{"compound": "Mg2N", "space_group": "R-3m, #166", "method": "rVV10", "cell volume per atom [Å^3/atom]": 16}
{"compound": "SbAlBP3", "space_group": "Imm2, #44", "method": "rSCAN", "remark": "doubtful: it includes the strain energy of another functional's geometry", "ΔH_f [eV atom⁻¹]": 0.0}
{"compound": "hexagonal BN", "experiment": "BN (hexagonal layered, P63/mmc): smallest direct gap = 6.36 eV (film, 300 K, photocurrent excitation spectroscopy)", "method": "LDA (VWN)", "calculated lowest direct bandgap [eV]": 3.406}
{"compound": "L12 TaIr3", "space_group": "Pm-3m", "method": "r²SCAN+D3(BJ)", "density of states within about 0.2 eV of the Fermi energy [states/eV per atom]": 0.311, "mean carrier speed at the Fermi energy [10⁵ m/s]": 6.677}
{"compound": "rutile GeO2", "space_group": "P4_2/mnm, #136", "experiment": "volume = 9.26 Å³/atom (diffraction)", "method": "DFT-PBEsol", "cell volume per atom [Å^3/atom]": 9}
{"compound": "Ta5CoRu5Pt", "space_group": "Imm2", "system": "+6.75% shear strain between [010] and [001]", "method": "HISS", "density of states within about 0.4 eV of the Fermi energy [states/eV per atom]": 0.413}
{"compound": "KFe2S2", "space_group": "I4/mmm", "method": "r²SCAN+rVV10", "cell volume per atom [Å^3/atom]": 17}
{"compound": "ZnSiO3", "space_group": "Cmcm, #63", "experiment": "ZnSiO3 (phase not stated): formation enthalpy = -1232 kJ/mol (298 K)", "method": "DFT-HSE06", "remark": "doubtful: it includes the strain energy of another functional's geometry", "ΔH_f [eV atom⁻¹]": -2.1}